## tetragonal LiNaI6O16 (P-4), biaxial ε∥ = +1.6%, (100) plane
DFT-LDA results
remark: doubtful: the cells may differ in a second way, such as a distortion that only some of them made, so their differences needn't come from the stated change
effective mass of electrons: 1.26 m0

## rhombohedral Hf5CN4 (R-3m), biaxial ε∥ = -2.4%, (0001) plane
GGA-PBEsol results
V/N: 11.2 Å^3/atom

## rhombohedral Al3YO6 (R3), +1.6% [0001] uniaxial strain
r2SCAN meta-GGA results
energy relative to the unstrained structure: 2.111 meV atom⁻¹
stress along the uniaxial loading direction (positive for tension): 4.750 GPa

## tetragonal Sn2Rb2O5 (P4/mmm)
SevenNet-0 (machine-learned potential) results
lowest zone-centre optic mode frequency (negative when imaginary): 81.25 cm-1

## triclinic TiSi2GeO8 (P-1)
MACE-MPA-0 (machine-learned potential) results
V/N: 9.0 Å^3/atom

## monoclinic Nb5TaN6 (C2/m), biaxial ε∥ = -1%, (001) plane
GGA-PBEsol results
remark: doubtful
energy relative to the unstrained structure: 4.899 meV atom⁻¹

## Cd2AsBr (R3m)
SevenNet-l3i5+D3(BJ) (machine-learned potential) results
formation enthalpy: -0.34 eV/atom

## hexagonal Co2Ge
r2SCAN meta-GGA results
unit-cell parameter a: 3.957 Å
cell length c: 4.942 Å
mass density: 9.441 g/cm^3
mean nearest-neighbour distance: 2.347 Å
shortest Ge nearest-neighbour distance: 2.285 Å
longest center-to-vertex distance in the Ge coordination polyhedron: 2.597 Å
expt.: a = 3.92, c = 5 Å (NiAs type), density = 8.91 g/cm³ (hexagonal)

## IrO2 (P42/mnm)
r2SCAN meta-GGA results
formation enthalpy: -0.94 eV/atom
expt.: formation enthalpy = -57.7 kcal/mol, or -0.834 eV/atom (TiO2 type, 298 K)

## Ba2LaAg5Te6 (C2/m)
MACE-MPA-0 (machine-learned potential) results
lowest zone-centre optic mode frequency (negative when imaginary): 19.46 cm-1

## orthorhombic AuPSn2O6 (Pmm2)
HSE06@PBE results
calculated direct gap Eg,dir: 1.323 eV

## cubic perovskite PbSnO3 (Pm-3m)
GGA-PBE results
calculated E_gap: 1.52 eV
expt.: PbSnO3 (Fd-3m): band gap = 2.8 eV (powder, UV-vis diffuse reflectance)